Calculated properties

According to GGA-PBE, rhombohedral KNbO3 in #160 (+1.6% (0001) biaxial strain) (remark: without LO-TO splitting) has a highest zone-center phonon of 586 cm⁻¹. When unstrained KNbO3 (R3m) is measured, the highest zone-centre phonon is 600 cm⁻¹ (A1(TO) frequency).